Simulation summary

| formula | symmetry | case | functional | remark | atomic volume [Å^3/atom] | experimental value |
|---|---|---|---|---|---|---|
| ordered Mg0.75Zn0.25O | Pm-3m | - | PET-OMAD-S (machine-learned potential) | - | 9 | - |
| elemental silicon-XII | - | - | DFT (PBEsol) | - | 18 | Si (Fd-3m): volume = 20.02 Å³/atom (298 K, diffraction) |
| Au2CuInBi intermetallic | P3m1 | - | DFT (PBE) | - | 22 | - |
| manganese diselenide | Pa-3 | +2% biaxial strain in the (001) plane | DFT (PBEsol) | not the ground state | 17 | - |
| TaW2O8 | Amm2 | - | PET-OMat-S (machine-learned potential) | - | 12 | - |
| SiCO4 | Cmmm | - | rev-vdW-DF2 | - | 8 | - |
| PtPdSi2 | P21/m | -3% biaxial strain in the (010) plane | optB88-vdW | - | 15 | - |
| ordered Ge0.125Si0.875 | R3m | +1% biaxial strain in the (0001) plane | Tersoff (force field) | - | 21 | - |
| ordered KCl0.8I0.2 | R-3m | at 1 GPa | PET-OMat-S (machine-learned potential) | - | 33 | - |
| lanthanum orthotantalate | Cmmm | - | DFT (r2SCAN) | - | 15 | LaTaO4 (Cmc21): volume = 13.70 Å³/atom (diffraction) |
| CuSnAl intermetallic | Fmmm | - | PET-MAD-S 1.6 (machine-learned potential) | - | 17 | - |
| mercury antimonide Hg4Sb | R-3m | at 4.5 GPa | MACE-MPA-0 (machine-learned potential) | - | 24 | - |